Calculations on wolframite-type InTaO4 with vdW-DF2 yield a rigidity modulus μ of the isotropic aggregate of 64.9 GPa, a Young's modulus (isotropic average) of 171 GPa, a polycrystalline Poisson's ratio ν of 0.316, an elastic stiffness c11 of 222 GPa, an elastic stiffness c12 of 123 GPa and an elastic stiffness c13 of 124 GPa.
Calculations on orthorhombic Cs2SO4 with rev-vdW-DF2 yield an enthalpy of formation of -2.0 eV/atom. When Cs2SO4 (Pnma) is measured, the formation enthalpy is -1419 kJ/mol (orthorhombic H1_6, 298 K).
With r²SCAN+D3, we obtain for PrPt2 (space group Fd-3m) an enthalpy of formation of -1.1 eV/atom.
Calculations on tetragonal CsO2 (space group I4/mmm) with RPBE yield a magnetic moment of 0.3 μB/atom.
Calculations on K3Cr2P3S12 (space group P21/c) with AM05 (remark: it relaxed far from the starting structure) yield a unit-cell edge length a of 10.003 Å, a b lattice parameter of 12.865 Å, a lattice parameter c of 19.374 Å and an angle β between lattice vectors a and c of 113.33 °.
Calculations on CaTa4O11 (space group P6322) with BEEF-vdW yield an enthalpy of formation of -3.0 eV/atom.
Calculations on magnesite (MgCO3) (space group R-3c) with revTPSS, Reuss's bound, as under hydrostatic pressure yield a compression modulus of 106 GPa. In the lab, it shows a bulk modulus of 114 GPa (magnesite, single crystal, 298 K, adiabatic).
Calculations on BaNiF4 (space group Cmc21, no. 36) with B3LYP yield a unit-cell edge length a of 4.184 Å, a b lattice parameter of 14.847 Å and a lattice parameter c of 5.905 Å. Measurements on it find a = 4.14 Å (on the paper's own axes).
With HSE06+D3, we obtain for CsCl-type TmCd (space group Pm-3m) a compression modulus of 72 GPa.
With HSE06+D3, we obtain for KAg2SbS4 (space group I-42m, no. 121) an enthalpy of formation of -0.5 eV/atom.
With hybrid DFT (HSE06), we obtain for rock-salt AgF (remark: without LO-TO splitting) a highest-frequency Γ mode without LO–TO splitting of 158 cm⁻¹. As measured, it has a zone-centre TO phonon of 5.1 THz (NaCl structure).
With BLYP, we obtain for β-SrCN2 a unit-cell edge length a of 4.044 Å and a lattice parameter c of 15.286 Å. Experiment gives it a = 3.973, c = 15.028 Å (293 K, diffraction).
Calculations on CuFeSe2 (space group P-42m, no. 111) with hybrid DFT (HSE06) yield a V/N of 23 Å^3/atom. Experiment gives CuFeSe2 (P-42c) a volume of 21.12 Å³/atom (diffraction).
With revPBE+D3, we obtain for CsTa3O6(SeO3)2 (space group P-3m1, no. 164) a unit-cell edge length a of 5.585 Å and a lattice parameter c of 10.723 Å. Experimentally, it has a = 5.515, c = 10.571 Å (293 K, diffraction).
With AM05, we obtain for LaIn3 (space group Pm-3m) a V/N of 26 Å^3/atom.
With AM05, we obtain for cubic BAs (space group F-43m) a compression modulus of 139 GPa. In the lab, BAs (F-43m) shows a bulk modulus of 148 GPa (cubic).
Calculations on A15 Nb3Al with DFT (r2SCAN) yield an enthalpy of formation of -0.2 eV/atom. Experimentally, it has a formation enthalpy of -77 kJ/mol (powder, 298 K, Knudsen effusion vapour pressure).
With B3LYP, we obtain for Cs2SnP2Se6 (space group P21/c, no. 14) (based on the r²SCAN-rVV10 crystal structure) (remark: it relaxed far from the starting structure) a theoretical minimum vertical gap between the valence and conduction bands of 3.10 eV. In experiments on it, the band gap is 2.06 eV (monoclinic).
Calculations on La2ZrS5 (space group Pnma) with vdW-DF-cx yield an enthalpy of formation of -2.1 eV/atom.
Calculations on B32 LiIn with DFT (PBE) yield a unit-cell edge length a of 6.900 Å. Experimentally, LiIn (Fd-3m) has a = 6.75 Å (NaTl type, measured at 300 K, corrected to 10 K for thermal expansion).
Calculations on crednerite CuMnO2 with SCAN yield a compression modulus of 132 GPa. Experiment gives CuMnO2 (C2/m) a bulk modulus of 116 GPa (monoclinic distorted delafossite, powder, synchrotron XRD in diamond anvil cell).
Calculations on Si with HSEsol (remark: of the electrons alone, at long wavelengths) yield a refraction index of 3.36 and a refractive index anisotropy (Δn) of 0.000. Experimentally, Si (Fd-3m) has a refractive index of 3.5 (at 1300 nm).
Calculations on Cs2CdSn3Se8 (space group P212121) (on the r2SCAN+rVV10 structure) with G0W0 and the Wannier-Mott model, for the lowest exciton, which may be dark or indirect (remark: with the binding by the Wannier–Mott model) yield a theoretical optical band gap of 2.38 eV. In experiments on Cs2CdSn3Se8 (P212121), the band gap is 2.16 eV (orthorhombic).
Calculations on orthorhombic OsB2 with r²SCAN+D3 yield a compression modulus of 331 GPa. In the lab, OsB2 (Pmmn) shows a bulk modulus of 365 GPa.
With DFT (r2SCAN), we obtain for Ca4PrO(BO3)3 (space group Cm, no. 8) (r2SCAN-D4 optimized structure) a clamped-ion dielectric permittivity ε(∞) of 3.06.
Calculations on MnPd (space group Pm-3m) with B3LYP yield a spin moment of manganese of 4.35 μ_B. Experiment gives MnPd (P4/mmm) an ordered moment of 4.4 μB (for Mn, neutron diffraction).
With r²SCANh, we obtain for BaSO4 (space group Pnma) a clamped-ion dielectric permittivity ε(∞) of 2.66.
Calculations on kyawthuite (BiSbO4) (space group C2/c) with SCAN yield a unit-cell edge length a of 12.023 Å, a b lattice parameter of 4.907 Å, a lattice parameter c of 5.494 Å and an angle β between lattice vectors a and c of 105.27 °. Experimentally, it has b = 4.889 Å (powder XRD, on the paper's own axes).
With PBE0, we obtain for farringtonite Mg3(PO4)2 (space group P21/c, no. 14) a V/N of 12 Å^3/atom. In the lab, it shows a volume of 12.18 Å³/atom (diffraction).
With revPBE, we obtain for Pb5Ge3O11 (space group P3) a compression modulus of 24 GPa. In the lab, it shows a bulk modulus of 39.44 GPa (trigonal, single crystal, 298 K, Hill average of single-crystal constants, adiabatic, resonance).
Calculations on cubic perovskite SrTiO3 with HSE06+D3 yield a clamped-ion dielectric permittivity ε(∞) of 5.05. When it is measured, the electronic permittivity is 6.2 (square of refractive index).
Calculations on GdPdBi (space group F-43m) with revPBE yield a spin moment of gadolinium of 6.96 μ_B.